DFT results

crystal & space group & case & method & computed E$_{g}$ [eV] & observed \\
\hline
1T-TiSe$_{2}$ & - & +4.5% [1$\bar{1}$00]/[0001] shear strain & HSE06+D3(BJ) & 0.00 & unstrained TiSe2 (1T, normal (undistorted) phase, P-3m1): band gap = 0.08 eV (single crystal, ARPES) \\
magnesium cadmium zinc telluride (Mg$_{2}$CdZnTe$_{4}$) & P$\bar{4}$m2, #115 & - & hybrid DFT (HSE06) & 2.39 & - \\